Computed values

Formula & Space group & Case & measured & Functional & Remark & Result \\
\hline
YScN2 & R-3m & neutral vacancy on the Sc sublattice, Sc-rich & - & r2SCAN meta-GGA & - & ΔEf 9.15 eV \\
Sr6ZrO8 & Fm-3m & - & - & an estimate of Ce³⁺'s light (PBEsol ΔSCF and a learned potential's force constants) & - & estimated ΔE_Stokes(Ce³⁺) 0.28 eV; estimated FWHM of each of the two Ce³⁺ emission bands at room temperature 216 meV \\
YScMg14 & Cm & - & - & r2SCAN meta-GGA & - & bulk modulus K 40 GPa \\
CsZn2AlTe4 & C2221 & - & - & HSEsol & - & total magnetic moment per atom 0.00 Bohr magnetons per atom \\
SrMgSbBr & R-3m & - & - & r2SCAN+rVV10 & - & formation energy per atom -1.47 eV atom⁻¹ \\
Sr3SiO & Pnma & - & - & HSE06 hybrid DFT & - & formation energy per atom -1.36 eV atom⁻¹ \\
alpha-PbO2-type GeO2 & - & - & GeO2 (phase not stated): cohesive energy 5.01 eV per atom (heats of formation); GeO2 (rutile, P42/mnm): density 6.286 g/cm³ (293 K, X-ray) & r2SCAN meta-GGA & - & volumetric mass density 6.31 g/cc; ΔE vs. competing phases 36 meV atom⁻¹; E_coh 4.93 eV atom⁻¹ \\
TiS2 & Pnma & - & TiS2 (CdI2 type, P-3m1): cohesive energy 326.2 kcal/mol, or 4.715 eV per atom; TiS2 (P-3m1): density 3.22 g/cm³ (approximate) & r2SCAN+rVV10 & - & volumetric mass density 3.22 g/cc; ΔE vs. competing phases 13 meV atom⁻¹; E_coh 5.19 eV atom⁻¹ \\
TmMoO4Br & C2/m & (001) surface & - & the study of adsorption in HSE06 (starting from r2SCAN's structures) & - & E_ads of CO (HSE06) -0.35 eV; E_ads of H2O (HSE06) -0.84 eV; HSE06 adsorption energy difference (CO minus H2O) 0.49 eV \\
RaAg2GeS4 & P3121 & - & - & r2SCAN+rVV10 & - & volumetric mass density 5.41 g/cc; ΔE vs. competing phases -25 meV atom⁻¹; E_coh 3.95 eV atom⁻¹ \\
Zr3N4 & R3m & (0001) surface plane & - & DFT (PBEsol) & may be polar & γ_surf 0.89 J/m^2 \\
Sc6CoTe2 & P-62m & - & - & r2SCAN+rVV10 & - & formation energy per atom -0.71 eV atom⁻¹ \\